At the r2SCAN level, CaZn2Sb2 in P-3m1 (-1.5% biaxial strain in the (0001) plane) shows a mean atomic volume of 25.0 Å³ per atom. Measurements on unstrained CaZn2Sb2 (P-3m1) find a volume of 25.50 Å³/atom (diffraction).

At the PET-OMat-S (machine-learned potential) level, RuW3 in Pm-3m, No. 221 shows a mean atomic volume of 15.7 Å³ per atom.

At the PBE level, Al5TaNbTi in P4/mmm, No. 123 shows a theoretical band gap of 0.00 eV.

According to PET-OMAD-S (machine-learned potential), AlZr2N MAX phase has a formation enthalpy of -1.22 eV/atom.

At the optB88-vdW level, IrCuAl2 in P4/mmm shows a density of states within about 0.2 eV of the Fermi energy of 0.276 states/eV per atom and a mean Fermi velocity ⟨vF⟩ of 7.071 10⁵ m/s.

According to PBEsol, Al5MoNbTi in P4/mmm, No. 123 has a mean atomic volume of 15.6 Å³ per atom.

According to PBEsol, B2AsSb in P-4m2 (+3.6% biaxial strain in the (001) plane) has a S-wave velocity of the polycrystalline material of 4.123 km/s and a Debye temperature (elastic) of 529.4 K.

At the PBEsol level, ordered Ga0.5Al0.5N in R-3m, No. 166 shows a C33 of 588.1 GPa, a C44 of 147.7 GPa, a ν_VRH of 0.210, an aggregate compressional wave velocity VP of 9.122 km/s, a S-wave velocity of the polycrystalline material of 5.525 km/s and a Debye temperature (elastic) of 878.5 K.